Computed values

* C6H16N2O10Te2V2 (P-1): r²SCAN+rVV10 conduction-band effective mass 3.60 m_e
* VCu₄Au₅ (P4/mmm): r2SCAN Drude plasma energy ħΩ_p 5.03 eV, vF,rms 6.17 ×10⁵ m/s, ρ0 × λ 13.3 ×10⁻¹⁶ Ω m², lowest plasma frequency ωp 3.71 eV, maximum Drude plasma frequency 5.58 eV, ρλ product along the best axis 11.3 ×10⁻¹⁶ Ω m²
* LaWN₃ (Pmc2₁): r2SCAN bandgap (r2SCAN, SOC not included) 0.65 eV; vs lab value: LaWN3 (R3c): band gap = 1.2 eV (powder)
* NaLiUCl₆ (P-31c): HSE06 calculated E_gap 3.30 eV
* Zr₆AlN (R-3): r2SCAN density of states at the Fermi level 0.87 per eV per atom
* Pd₅Pt₆Ag (Immm): r2SCAN (remark: metallic, and in good metals electrons carry most of the heat) bulk modulus divided by modulus of rigidity 3.79, compressional wave velocity 4.19 km s⁻¹, shear sound velocity 1.85 km s⁻¹, average sound speed v_avg 2.09 km s⁻¹, Debye temperature θD 251 K, minimum lattice contribution to the thermal conductivity 0.71 W/mK
* CsFeCr2O8 (C2/m): r²SCAN+U ΔE_hull 0.0 meV per atom, ρ 3.42 g/cc
* Cs₂Na₂USe₄ (C2/m): r²SCAN+rVV10 electron density-of-states effective mass 11 m_e, Nc at room temperature 9.2e+20 cm⁻³, CB1–CB2 separation within the CBM spin channel 0.10 eV, DOS effective mass m*_DOS (holes) 15 m_e, 300 K effective density of valence-band states NV 1.4e+21 cm⁻³, VB1–VB2 splitting in the spin channel of the VBM 0.00 eV
* Sr₂UPuO₆ (P2₁/c): r²SCAN+U cell volume per atom 16.0 Å^3/atom
* MgWRu₂ (Fm-3m): r2SCAN DOS at EF with SOC 0.10 per eV per atom, cohesion energy calculated with SO coupling 5.55 eV atom⁻¹
* calcioaravaipaite (Ca₂PbAlF₉): r²SCAN+rVV10 shifted to the HSE06 gap n (λ = 589 nm, E at 45° to b) 1.56, real part of the refractive index at 589 nm with the electric field 46° off the a axis 1.57, RI at 589 nm (8° from the c axis) 1.58
* C₁₁H₉Cl₂N₃O (P-1): r²SCAN+rVV10 cell volume per atom 10.9 Å^3/atom